Within GGA-PBEsol, hcp cobalt is found to have a volume per atom of 10.4 Å³/atom. When Co (P63/mmc) is measured, the volume is 11.08 Å³/atom (diffraction). Within GGA-PBEsol, hexagonal YCuAl (space group P-62m, no. 189) is found to have a volume per atom of 18.5 Å³/atom. Within GGA-PBEsol, CoAl2 (space group P-62m) is found to have a volume per atom of 12.8 Å³/atom. Within HSE, Al3TaO7 (space group C2221) is found to have a volume per atom of 10.0 Å³/atom.